DFT results

Pd7Al (space group I4/mmm)
functional: r2SCAN
mass density: 10.88 g/cm^3
average nearest-neighbor distance ⟨d_NN⟩: 2.718 Å
lattice parameter along the a axis: 3.888 Å
c-axis length: 15.60 Å
average distance from the Pd site to its 12 nearest neighbors: 2.756 Å

tetragonal Ti7Bi (space group I4/mmm), under biaxial strain of +3% in the (110) plane, other dimensions fixed
functional: r2SCAN
average nearest-neighbor distance ⟨d_NN⟩: 2.883 Å
shortest Bi–X distance (X in the first shell): 2.882 Å
distance from bismuth to the furthest atom in its first coordination sphere: 3.172 Å

monoclinic Pd4AgAu2 (space group C2/m)
functional: PET-OMat-S (machine-learned potential)
mean atomic volume: 16.3 Å³ per atom

monoclinic Sb2As2Te3 (space group Pm), at 3 GPa
functional: rev-vdW-DF2
mean atomic volume: 27.4 Å³ per atom

tetragonal YPd5Al2 (space group I4/mmm)
functional: r2SCAN
mean atomic volume: 15.7 Å³ per atom

tetragonal Cs2MoBr5I (space group I4mm), using the Rb2MoBr5I cell parameters
functional: r2SCAN
net spin moment: 0.22 Bohr magnetons per atom

rhombohedral V4W (space group R-3m), at 4.5 GPa
functional: r2SCAN
mean atomic volume: 13.6 Å³ per atom

monoclinic Na3Mn2BiO6 (space group C2)
functional: rMS-RPBEl
net spin moment: 0.00 Bohr magnetons per atom

La2CrAlO6 (space group P4/mmm), on the lattice of Ac2CrAlO6
functional: PBEsol
arithmetic mean of the Voigt and Reuss shear moduli: 107.1 GPa
E_VRH: 263.6 GPa
c11: 306.8 GPa
c12: 96.79 GPa
c13: 85.85 GPa
c33: 317.6 GPa

rhombohedral GaAl4PAs4 (space group R3m)
functional: MACE-MPA-0 (machine-learned potential)
enthalpy of formation: -0.48 eV per atom

rhombohedral Y5N (space group R-3m), under uniaxial strain of -2.25% in the [1-100] direction
functional: r2SCAN
strain averaged over the two transverse directions: 0.556 %

monoclinic ScS2 (space group C2/m)
functional: PBEsol
theoretical lowest direct bandgap: 1.575 eV

tetragonal Zr4RuPd (space group P4/mmm)
functional: PET-OMat-S (machine-learned potential)
remark: without LO-TO splitting
highest optical phonon frequency at Γ: 224 cm^-1

hexagonal lutetium oxide
functional: DD-RSH-CAM
theoretical band gap: 6.74 eV
lab value: Lu2O3 (Ia-3): band gap 5.5 eV (optical edge)

BeP2 (space group P21/c)
functional: GLLB-SC
harmonic mean of the directional hole effective masses: 0.446 m₀

tetragonal Y3MnO (space group P4/mbm)
functional: PBEsol
mean atomic volume: 20.1 Å³ per atom

rhombohedral Sc2Pd4ZnIn (space group R-3m), under biaxial strain of +1.5% in the (11-20) plane, other dimensions fixed
functional: PET-OMAD-S (machine-learned potential)
strain energy: 6.167 meV per atom
half-trace of the in-plane stress tensor (compression negative): 3.902 GPa

AlB2N2P (space group P3m1)
functional: PET-MAD-S 1.6 (machine-learned potential)
lowest optical-branch frequency at the BZ center (negative for an imaginary mode): 219.2 cm^-1

orthorhombic NbCr2B4 (space group Immm)
functional: PBEsol
mean atomic volume: 8.6 Å³ per atom

rhombohedral Ni2RuTaO6 (space group R3)
functional: OFR2
net spin moment: 0.10 Bohr magnetons per atom

BaCdPF (space group P4/nmm)
functional: r2SCAN
enthalpy of formation: -2.05 eV per atom

cubic Ni2GeS4 (space group Fd-3m), +3% equibiaxial strain in (001)
functional: r²SCAN+SOC
N(E) within ~0.4 eV of E_F: 0.692 states/eV per atom
half-trace of the in-plane stress tensor (compression negative): 1.878 GPa

InGaCrAlO6 (space group R3), spins parallel
functional: r2SCAN
largest local spin magnetic moment μ_spin: 2.400 μB

monoclinic Ag2I4BrCl (space group Pm)
functional: HSE06
mean atomic volume: 38.0 Å³ per atom